1T-vanadium(IV) selenide, vanadium-site Nb, substitution level 1/9 by r²SCAN (remark: doubtful: it includes the strain energy of another functional's geometry) -> energy of substitution -0.48 eV
strontium copper oxide (Sr2Cu3O5) in Cmmm, no. 65, Sr-site Ca, substitution level 1/8 by r²SCAN -> energy of substitution -0.08 eV
Sb4S2SeTe3 in Cm, no. 8, sheet, 1-layer-thick film by HISS+SOC (remark: doubtful) -> E_vac − E_VBM 6.31 eV
TiS2 in I4/m, neutral Ti vacancy, 36-atom cell by HSE06 -> calculated largest eigenvalue gap in the neighborhood of the Fermi level 1.425 eV, calculated occupied-unoccupied gap 1.425 eV; vs expt.: TiS2 (P-3m1): band gap = 0.3 eV (give or take 0.1, an indirect gap, at an unstated temperature, by angle-resolved photoemission, on a nearly stoichiometric sample)
YRuSi in P4/nmm, (100) surface, 10.4 Å film by PBEsol -> electron work function 3.80 eV
tantalum tin selenide (TaSn4Se10) in P-3m1, no. 164, neutral Sn monovacancy (site 2 of 2), simulation box of 45 atoms by r²SCAN+D3(BJ) -> mean outward relaxation of the nearest neighbours around the defect -0.254 Å
hexagonal zirconium(II) oxide in P-62m, no. 189, Zr-site Lu (6-fold site), substitution level 1/18 by MACE-MPA-0 (machine-learned potential) -> energy of substitution -1.71 eV
PtCu6Zn in P4/mmm, Hg substituting for Zn, 1 in 4 by BEEF-vdW -> electronic density of states near the Fermi level (within about 0.4 eV) 0.286 states/eV per atom
beta′-MoO3 in P21/c by SCAN0 -> calculated largest eigenvalue gap in the neighborhood of the Fermi level 3.451 eV, calculated occupied-unoccupied gap 3.451 eV; vs expt.: MoO3 (orthorhombic alpha-MoO3, Pnma): band gap = 3.2 eV
Eu2OI2 in Ibam, no. 72 by PBEsol -> maximum site-projected spin moment 6.674 μ_B
PbPdO2 in Imma, neutral Pb vacancy, 32-atom cell, from the pure elements by SevenNet-0 (machine-learned potential) -> E_f 2.55 eV
In4Ga2As5Sb in P2, no. 3, neutral Ga monovacancy, simulation box of 24 atoms by r²SCAN -> mean outward relaxation of the nearest neighbours around the defect -0.114 Å, max. displacement of host atoms 0.160 Å
cesium rhenium oxide (Cs3ReO4) in I-42m, no. 121, (100) surface plane, 6.7 Å slab by HSE06 -> E_vac − E_VBM 3.36 eV
Ba5Ge2Bi in I4/mcm, no. 140, neutral Ge self-interstitial, simulation box of 32 atoms by r²SCAN+SOC -> electronic density of states near the Fermi level (within about 0.4 eV) 0.415 states/eV per atom
indium gallium aluminum antimonide (In3Ga2AlSb6) in P-4m2, no. 115, Ga-site Cd, substitution level 1/4 by HSE06 (remark: doubtful: it includes the strain energy of another functional's geometry) -> energy of substitution 0.79 eV
magnesium cadmium zinc oxide (Mg3Cd3Zn2O8) in C2/m, no. 12, neutral O monovacancy (site 3 of 4), simulation box of 32 atoms by GW (G0W0@r²SCAN) -> calculated largest eigenvalue gap in the neighborhood of the Fermi level 1.913 eV, calculated occupied-unoccupied gap 1.913 eV